Calculated properties

At the r²SCAN level, monoclinic Sc₂Pt₂Al (C2/m, monoclinic) shows a cell volume per atom of 18.2 Å^3/atom.
Measurements on UO3 (Pm-3m) find a volume of 17.82 Å³/atom (diffraction). According to r²SCAN, tetragonal UO₃ (uranium trioxide) (P4/mbm, tetragonal) has a cell volume per atom of 18.2 Å^3/atom.
At the PBE level, tetragonal Cs₂Ag₂SnTe₄ (P4₂/mcm, tetragonal) shows a cell volume per atom of 40.7 Å^3/atom.
At the r2SCAN+rVV10 level, rhombohedral SrZrSe₃ (strontium zirconium selenide) (R3̄, rhombohedral) shows a cell volume per atom of 28.8 Å^3/atom.